DFT results

Nb3Ta2C2N3 (space group Amm2), +2% biaxial strain in the (001) plane, other dimensions held by LAK => electronic DOS in a window of about ±0.2 eV centered on the Fermi energy 0.511 states/eV per atom
HfVCN (space group R3m), -1% uniaxial strain along [1-100] by DFT (PBEsol) => electronic DOS in a window of about ±0.2 eV centered on the Fermi energy 0.430 states/eV per atom, mean Fermi velocity ⟨vF⟩ 4.145 10⁵ m/s, E_strain 1.481 meV per atom, uniaxial stress (tension positive) -4.595 GPa
B3AlP2Sb2 (space group Amm2), +5.4% shear strain between [100] and [010] by DFT (r2SCAN) => electronic DOS in a window of about ±0.2 eV centered on the Fermi energy 0.145 states/eV per atom, E_strain 7.061 meV per atom, shear stress 2.551 GPa
SnTe (space group Pm-3m) by DFT (PBEsol) => electronic DOS in a window of about ±0.2 eV centered on the Fermi energy 0.647 states/eV per atom, mean Fermi velocity ⟨vF⟩ 8.308 10⁵ m/s, VRH shear modulus G 12.53 GPa, E_VRH 34.75 GPa, relative energy (rocksalt phase = 0) 198.0 meV per atom, Hill-averaged Poisson ratio 0.387; vs lab value: SnTe (Fm-3m): shear modulus = 20.8 GPa (isotropic average of measured elastic constants), Young's modulus = 51.2 GPa (ultrasonic pulse echo), Poisson's ratio = 0.267 (isotropic average of measured elastic constants)
MgSiS3, sheet by DFT (PBE) => electronic DOS in a window of about ±0.2 eV centered on the Fermi energy 0.330 states/eV per atom
S (space group Pm-3m), at 4.5 GPa by PW91 => electronic DOS in a window of about ±0.2 eV centered on the Fermi energy 0.427 states/eV per atom, mean Fermi velocity ⟨vF⟩ 15.26 10⁵ m/s
BiSnMn (space group Fmmm), -0.75% biaxial strain in the (010) plane by DFT (r2SCAN) => electronic DOS in a window of about ±0.2 eV centered on the Fermi energy 0.566 states/eV per atom, spin polarisation near the Fermi level -31.37 %, highest spin moment of any atom 3.656 Bohr magnetons
NbW3 (space group P2/m) by DFT (PBE) => electronic DOS in a window of about ±0.2 eV centered on the Fermi energy 0.382 states/eV per atom, mean Fermi velocity ⟨vF⟩ 7.506 10⁵ m/s
B2 WMo (space group Pm-3m) by DFT (PBEsol) => electronic DOS in a window of about ±0.2 eV centered on the Fermi energy 0.517 states/eV per atom, mean Fermi velocity ⟨vF⟩ 6.422 10⁵ m/s
AlNi (space group R-3m) by DFT-LDA => electronic DOS in a window of about ±0.2 eV centered on the Fermi energy 0.373 states/eV per atom, mean Fermi velocity ⟨vF⟩ 6.683 10⁵ m/s
RuFeCr2N (space group P4/mmm) by DFT (PBEsol) => electronic DOS in a window of about ±0.2 eV centered on the Fermi energy 1.191 states/eV per atom, VRH shear modulus G 181.3 GPa, E_VRH 456.8 GPa, elastic stiffness c11 617.1 GPa, elastic stiffness c12 163.5 GPa, elastic stiffness c13 167.6 GPa
W2N (space group P-31m) by DFT (r2SCAN) => electronic DOS in a window of about ±0.2 eV centered on the Fermi energy 0.518 states/eV per atom
MoZrCSi (space group R3m) by DFT-LDA => electronic DOS in a window of about ±0.2 eV centered on the Fermi energy 0.367 states/eV per atom, mean Fermi velocity ⟨vF⟩ 2.877 10⁵ m/s
Co6Ge2Si (space group P-6), on the lattice of Pt6Ge2Si by DFT (r2SCAN) => electronic DOS in a window of about ±0.2 eV centered on the Fermi energy 0.695 states/eV per atom, spin polarisation near the Fermi level -38.95 %, highest spin moment of any atom 1.571 Bohr magnetons
MnP-type FeP (space group Pnma) by DFT (r2SCAN) => electronic DOS in a window of about ±0.2 eV centered on the Fermi energy 0.138 states/eV per atom, highest spin moment of any atom 1.077 Bohr magnetons; vs lab value: ordered moment = 0.46 μB (MnP-type orthorhombic, helimagnetic, for Fe, neutron diffraction)
Ti2PN (space group P4/mmm) by optB88-vdW => electronic DOS in a window of about ±0.2 eV centered on the Fermi energy 0.581 states/eV per atom, mean Fermi velocity ⟨vF⟩ 5.169 10⁵ m/s
1T-VTe2 by DFT-LDA => electronic DOS in a window of about ±0.2 eV centered on the Fermi energy 0.860 states/eV per atom, mean Fermi velocity ⟨vF⟩ 3.010 10⁵ m/s, highest spin moment of any atom 0.006 Bohr magnetons, spin polarisation near the Fermi level 1.33 %
Ti2SrBaSe6 (space group P4/mmm), at 8 GPa by revPBE (remark: doubtful) => electronic DOS in a window of about ±0.2 eV centered on the Fermi energy 0.288 states/eV per atom
NiMnAl2 (space group P4/mmm), -4.5% biaxial strain in the (100) plane, other dimensions held by DFT (PBE) => electronic DOS in a window of about ±0.2 eV centered on the Fermi energy 0.431 states/eV per atom, mean Fermi velocity ⟨vF⟩ 4.514 10⁵ m/s, spin polarisation near the Fermi level -27.02 %, highest spin moment of any atom 1.972 Bohr magnetons, E_strain 60.07 meV per atom, mean in-plane stress σ∥ (positive = tensile) -18.63 GPa
Sn2C (space group Imma) by DFT (PBE) => electronic DOS in a window of about ±0.2 eV centered on the Fermi energy 0.412 states/eV per atom
VHf3CN3 (space group I4mm), on the lattice of Hf3ZrCN3 by DFT (PBE) => electronic DOS in a window of about ±0.2 eV centered on the Fermi energy 0.484 states/eV per atom
HgK (space group P-1), +3% biaxial strain in the (001) plane by DFT (PBE) => electronic DOS in a window of about ±0.2 eV centered on the Fermi energy 0.477 states/eV per atom
Au2Sr (space group P6/mmm), -0.5% biaxial strain in the (0001) plane by DFT (r2SCAN) => electronic DOS in a window of about ±0.2 eV centered on the Fermi energy 0.306 states/eV per atom, mean Fermi velocity ⟨vF⟩ 8.415 10⁵ m/s, E_strain 0.667 meV per atom, mean in-plane stress σ∥ (positive = tensile) -0.837 GPa
NiFe2 (space group Cmme) by DFT (PBEsol) => electronic DOS in a window of about ±0.2 eV centered on the Fermi energy 1.048 states/eV per atom, spin polarisation near the Fermi level -6.58 %, highest spin moment of any atom 2.460 Bohr magnetons